Simulation summary

We ran DFT-r2SCAN on PtRu3 (P-6m2, hexagonal) and found that its volume is 14.0 Å^3/atom. We ran PET-OMat-S (machine-learned potential) on AlGaN2 (P4/mmm, tetragonal) (-3% [001] uniaxial strain) and found that its volume is 9.0 Å^3/atom. When double perovskite F6InNaRb2 is calculated with PET-OMAD-S (machine-learned potential), the volume is 16.5 Å^3/atom. We ran DFT-r2SCAN on vacancy-ordered double perovskite Br6Cs2Sn (Fm-3m, cubic) and found that its volume is 36.8 Å^3/atom. We ran DFT-PBEsol on AlGaP2 (P3m1, trigonal) (+1% [0001] uniaxial strain) and found that its volume is 20.4 Å^3/atom. We ran rigid-ion Morse (force field) on CaO2Zn (I4_1/amd, tetragonal) and found that its volume is 11.6 Å^3/atom. Experimentally, Au2Ba (P6/mmm) has a volume of 27.44 Å³/atom (diffraction). When Au2Ba (P6/mmm, hexagonal) is calculated with DFT-PBEsol, the volume is 27.1 Å^3/atom. Experimentally, As2Fe (Pnnm) has a volume of 15.23 Å³/atom (diffraction). When löllingite (As2Fe) is calculated with DFT-PBEsol, the volume is 14.7 Å^3/atom. We ran MACE-MPA-0 (machine-learned potential) on CMoTi (R3m, rhombohedral) and found that its volume is 12.5 Å^3/atom. We ran DFT-PBEsol on AlInSb2 (P-4m2, tetragonal) and found that its volume is 31.8 Å^3/atom. Experimentally, O6PbSb2 (P-31m) has a volume of 14.49 Å³/atom (diffraction). We ran DFT-PBEsol on O6PbSb2 (P-31m, trigonal) and found that its volume is 14.7 Å^3/atom. When RuS2 (Pa-3) is measured, the volume is 14.72 Å³/atom (diffraction). We ran DFT-PBEsol on pyrite-type RuS2 and found that its volume is 14.5 Å^3/atom. When Ga2O4Zn spinel is calculated with DFT-PBEsol, the volume is 10.4 Å^3/atom. Measurements on LaZn (Pm-3m) at ambient pressure find a volume of 26.37 Å³/atom (diffraction). When LaZn (Pm-3m, cubic) (at a pressure of 2 GPa) is calculated with DFT (LDA), the volume is 23.4 Å^3/atom. Measurements on unstrained AlAs (F-43m) find a volume of 22.67 Å³/atom (diffraction). We ran DFT (LDA) on zinc-blende AlAs (+3% [001] uniaxial strain) and found that its volume is 22.6 Å^3/atom. As measured, MgNi2Sn (Fm-3m) has a volume of 14.17 Å³/atom (diffraction). We ran DFT (LDA) on MgNi2Sn (Fm-3m) and found that its volume is 13.6 Å^3/atom. Experimentally, PtAl2 (Fm-3m) at ambient pressure has a volume of 17.20 Å³/atom (diffraction). When fluorite-type PtAl2 (Fm-3m) (at 1.5 GPa) is calculated with PET-OMat-S (machine-learned potential), the volume is 17.4 Å^3/atom. When Al2PSb (P-4m2, tetragonal) (+0.75% [001] uniaxial strain) is calculated with DFT-PBEsol, the volume is 24.5 Å^3/atom. As measured, CdTe (F-43m) at ambient pressure has a volume of 34.01 Å³/atom (diffraction). When zinc-blende CdTe (at a pressure of 2 GPa) is calculated with DFT (LDA), the volume is 31.8 Å^3/atom. Experimentally, InSb (F-43m) has a volume of 33.85 Å³/atom (diffraction). When InSb-I is calculated with DFT-PBEsol, the volume is 34.7 Å^3/atom. We ran DFT-PBEsol on AlBN2 (P-4m2, tetragonal) (+3% (001) biaxial strain) and found that its volume is 8.4 Å^3/atom. We ran DFT-PBEsol on Al2As3Ga (I-4m2, tetragonal) and found that its volume is 22.9 Å^3/atom. When AlInN2 (R-3m, rhombohedral) is calculated with DFT (LDA), the volume is 10.2 Å^3/atom. We ran PET-OMat-S (machine-learned potential) on CNTi3 (R3m, rhombohedral) and found that its volume is 11.7 Å^3/atom.